Simulation summary

| formula | symmetry | system | expt. | theory | result |
|---|---|---|---|---|---|
| wurtzite-derived MgGeN2 | - | - | a = 5.502, b = 6.625, c = 5.184 Å (293 K, powder XRD, on the paper's own axes), density = 4.41 g/cm³ (X-ray density, X-ray powder diffraction) | DFT (r2SCAN) | lattice constant a 5.497 Å; lattice constant b 6.606 Å; lattice constant c 5.171 Å; density 4.419 g/cm³; mean distance to the nearest neighbour 1.910 Å |
| CuInBi | No. 186 | - | - | DFT (r2SCAN) | lattice constant a 4.432 Å; lattice constant c 8.405 Å; density 8.996 g/cm³; mean distance to the nearest neighbour 2.749 Å |
| TaNb2N3 | No. 155 | - | - | DFT-PBEsol | lattice constant a 5.077 Å; lattice constant c 8.585 Å; density 10.63 g/cm³; mean distance to the nearest neighbour 2.212 Å |
| Ga5Al3Sb4As4 | No. 38 | +1.5% uniaxial strain along [100] | - | DFT (r2SCAN) | lattice constant a 4.244 Å; lattice constant b 16.71 Å; lattice constant c 11.76 Å; density 4.844 g/cm³; mean distance to the nearest neighbour 2.535 Å; shortest distance from Sb to its first shell of neighbours 2.616 Å |
| Ti4NiZn | P4/mmm | - | - | DFT (r2SCAN) | lattice constant a 2.978 Å; lattice constant c 10.33 Å; density 5.723 g/cm³; mean distance to the nearest neighbour 2.682 Å; mean distance from Ti to its 12 nearest neighbours 2.820 Å |
| Ruddlesden–Popper Sr3Ti2O7 | - | - | a = 3.9, c = 20.38 Å (Sr3Ti2O7 type) | hybrid DFT (HSE06) | lattice constant a 3.896 Å; lattice constant c 20.32 Å; density 5.068 g/cm³; mean distance to the nearest neighbour 2.106 Å |
| FeCuN | P4/nmm | - | - | DFT (r2SCAN) | lattice constant a 2.829 Å; lattice constant c 7.754 Å; density 7.140 g/cm³; mean distance to the nearest neighbour 1.989 Å; shortest distance from Fe to its first shell of neighbours 2.001 Å; longest distance from Fe to its first shell of neighbours 2.224 Å |
| CsZn2BO3Cl2 | No. 155 | -1% biaxial strain in the (0001) plane | - | hybrid DFT (HSE06) | lattice constant a 4.949 Å; lattice constant c 29.56 Å; density 3.126 g/cm³; mean distance to the nearest neighbour 1.930 Å; shortest distance from Cs to its first shell of neighbours 3.439 Å; longest distance from Cs to its first shell of neighbours 3.439 Å |